When MnNiP2S6 [C2] is calculated with LDA (remark: doubtful: the gap is so narrow that the bands may be crossed or inverted), the computed band gap is 0.11 eV.

We ran PET-OMat-S (machine-learned potential) on orthorhombic PdAuIn8 [C222] and found that its volume is 25.5 Å3/atom.

We ran MACE-MPA-0+D3(BJ) (machine-learned potential) on trigonal HgZnTe2 [P3m1] and found that its volume is 31.8 Å3/atom.

We ran PBE on rhombohedral Ti2NbMoC4 [R3m] (+6.75% shear strain between [0001] and [1-100]) and found that its avg. NN distance r_NN is 2.148 angstrom, its shortest Nb–neighbor distance in the first coordination shell is 2.179 angstrom and its distance from Nb to its farthest first-shell neighbor is 2.273 angstrom.

We ran LAK on cubic RuNi2Sn [Fm-3m] and found that its computed band gap is 0.00 eV.

When trigonal WMoN2 [P-3m1] is calculated with PBE, the near-Fermi-level density of states (DOS, window half-width ≈ 0.2 eV) is 0.455 states/eV per atom and the average Fermi velocity is 7.121 10⁵ m/s.

When Ba2CoAlF9 [P21] is calculated with r²SCAN, the maximum site-projected spin moment is 2.750 Bohr magnetons.

We ran r²SCAN on a 2D slab of Ta2W2MoS10 and found that its avg. NN distance r_NN is 2.418 angstrom, its height difference Δz between the highest and lowest atoms is 3.112 angstrom, its a is 3.259 angstrom, its lattice parameter b is 28.23 angstrom and its mean bond length between the Ta site and its 6 nearest neighbours is 2.453 angstrom.

When cubic CoPtNi6 [Fm-3m] is calculated with r²SCAN, the near-Fermi-level density of states (DOS, window half-width ≈ 0.2 eV) is 0.802 states/eV per atom, the electron spin polarization in an energy window around E_F is -64.21 % and the maximum site-projected spin moment is 1.959 Bohr magnetons.

When cubic Fe2Ni [Fd-3m] is calculated with PBE (remark: doubtful), the total-energy difference E − E_I4/mmm is 185.0 meV per atom.

We ran LDA on SnSi3 [R-3m] and found that its near-Fermi-level density of states (DOS, window half-width ≈ 0.2 eV) is 0.502 states/eV per atom and its average Fermi velocity is 7.811 10⁵ m/s.

When alpha-CsCl [Pm-3m] (-0.75% biaxial strain in the (111) plane) is calculated with PBEsol, the volume is 33.5 Å3/atom. Experimentally, unstrained CsCl (Pm-3m) has a volume of 34.84 Å³/atom (diffraction).

When trigonal CuInS2 [P3m1] is calculated with PBE (remark: doubtful: it includes the strain energy of another functional's geometry), the total-energy difference E − E_I-42d is 73.39 meV per atom.

When rhombohedral InGaPAs [R3m] is calculated with GLLB-SC, the computed direct band gap is 0.608 eV.

We ran PBEsol on δ′-NbN [P63/mmc] (at 20 GPa) and found that its volume is 9.8 Å3/atom. As measured, NbN (P63/mmc) at ambient pressure has a volume of 10.55 Å³/atom (diffraction).

When hexagonal NbPI [P-6m2] (+1.5% biaxial strain in the (0001) plane, other dimensions held) is calculated with LDA, the near-Fermi-level density of states (DOS, window half-width ≈ 0.2 eV) is 1.107 states/eV per atom.

When tetragonal CaAl2ZrO6 [I-42m] (at 5 GPa) is calculated with PET-OMat-S (machine-learned potential), the volume is 9.8 Å3/atom.

When hexagonal YGa2 [P6/mmm] is calculated with PBE, the ρλ perpendicular to the c-axis is 13.70 10⁻¹⁶ Ω m² and the out-of-plane (c-axis) ρλ product is 17.95 10⁻¹⁶ Ω m².

We ran r²SCAN on B1 HfN (remark: without LO-TO splitting) and found that its maximum zone-center phonon frequency (no LO-TO splitting) is 500 cm^-1.

When tetragonal Sr2TiTaO6 [P4/mmm] is calculated with PBEsol, the near-Fermi-level density of states (DOS, window half-width ≈ 0.2 eV) is 0.215 states/eV per atom.

We ran PBEsol+D3 on trigonal Ga2TeSe [P3m1] and found that its bulk modulus is 30 GPa.

We ran PBE+D3(BJ) on hexagonal WMoS2Se2 [P-6m2] (+1.5% biaxial strain in the (0001) plane) (remark: without LO-TO splitting) and found that its maximum zone-center phonon frequency (no LO-TO splitting) is 447 cm^-1.

We ran LDA on monoclinic Ag5Al3 [C2] (remark: doubtful) and found that its near-Fermi-level density of states (DOS, window half-width ≈ 0.2 eV) is 0.272 states/eV per atom.

We ran HSE06+D3(BJ) on hexagonal SrAgAs [P6_3/mmc] and found that its computed direct band gap is 0.670 eV.

We ran PW91 on hexagonal LaIr3GeSi [P6/mmm] and found that its computed band gap is 0.00 eV.

We ran PBE on monoclinic HfCO4 [Cc] and found that its hole effective mass (harmonic mean over directions) is 4.195 mₑ.

When tetragonal Na3Cl2Br [I4/mmm] (+3% biaxial strain in the (110) plane) is calculated with PW91, the strain energy per atom is 5.852 meV per atom and the ⟨σ_∥⟩ (tension positive) is 1.172 GPa.

We ran LDA on orthorhombic SnSi3Ge4 [Pmm2] (remark: doubtful: it includes the strain energy of another functional's geometry) and found that its E_f is 0.05 eV per atom.

We ran PET-MAD-S 1.6 (machine-learned potential) on rhombohedral Nb3N2 [R-3m] (remark: without LO-TO splitting) and found that its maximum zone-center phonon frequency (no LO-TO splitting) is 484 cm^-1.

When orthorhombic BaSrZr2O6 [Pmm2] is calculated with LDA, the E_f is -3.68 eV per atom.

We ran PBEsol on K2TaSbO6 [Fm-3m] and found that its modulus of rigidity (Hill average) is 124.1 GPa, its E_Hill is 304.3 GPa, its stiffness matrix element C11 is 410.9 GPa, its stiffness matrix element C12 is 72.56 GPa, its stiffness matrix element C44 is 100.7 GPa and its ν_H is 0.226.

We ran PET-OMat-S+D3(BJ) (machine-learned potential) on trigonal W2SeTe3 [P-3m1] (P-3m1 order with 20% unlike pairs) and found that its E_f is -0.18 eV per atom.